DFT (PBE) gives SnGeSi3 [R3m, rhombohedral] a density of states within about 0.4 eV of the Fermi energy of 0.056 states/eV per atom.

DFT (PBE) gives SnSi2 [Imma, orthorhombic] a lattice parameter a of 4.069 Å, a lattice parameter b of 12.44 Å, a c lattice constant of 5.874 Å, a ρ of 3.906 g cm⁻³, a mean nearest-neighbour distance of 2.452 Å and a smallest separation between two non-hydrogen atoms of 2.369 Å.

r2SCAN meta-GGA gives the FeB-type HfSi (100) surface (13.6 Å thick) a mean nearest-neighbour distance of 2.553 Å, a z_max − z_min of the slab's atomic positions of 12.07 Å and a shortest interatomic distance d_min of 2.422 Å.

PBE+D3(BJ) predicts that As2Se3 [P21/c] (remark: doubtful: the k-points may have missed a band edge, or a crossing of bands) has a calculated lowest direct band-gap energy E_dir of 1.114 eV. Experimentally, As2Se3 (phase not stated) has a smallest direct gap of 2.0 eV (single crystal, 300 K, optical absorption).

DFT (PBE) gives Cl incorporated on the Se sublattice in Fe2SeTe [P-6m2, hexagonal] (site fraction 1/8) a lattice parameter a of 4.013 Å, a c lattice constant of 5.063 Å, an avg. dopant–NN distance (6 neighbors) of 2.674 Å and a lattice volume change on a per-atom basis of 0.866 %.

DFT-LDA gives the GeSc2SeTe3 (010) surface [Imm2, orthorhombic] (11.6 Å thick) (remark: doubtful: it includes the strain energy of another functional's geometry) a specific surface energy of 0.4 J/m^2.

HSE06@PBE gives a 2D slab of Sn2S3Se [Cm, monoclinic] (1L) (remark: doubtful) a conduction band minimum below the vacuum level of 5.1 eV.

DFT-LDA gives the NiPd (100) surface [C2/m, monoclinic] (8.5 Å thick) a work function of 5.4 eV.

DFT-LDA gives a sheet of Ge2AsP [Cm] (2 layers) a calculated energy band gap of 0.7 eV.

DFT-LDA gives the RbF (001) surface [Fm-3m, cubic] (16.4 Å thick) a calculated lowest direct band-gap energy E_dir of 5.279 eV. Measurements on bulk RbF (Fm-3m) find a band gap of 10.3 eV.

DFT (PBE) gives NbTaY2O8 [C2, monoclinic] an average high-frequency dielectric constant of 4.699 and a static refractive index n(0) averaged over directions of 2.168.

r2SCAN meta-GGA gives a 2D slab of InTe a conduction band minimum below the vacuum level of 4.0 eV.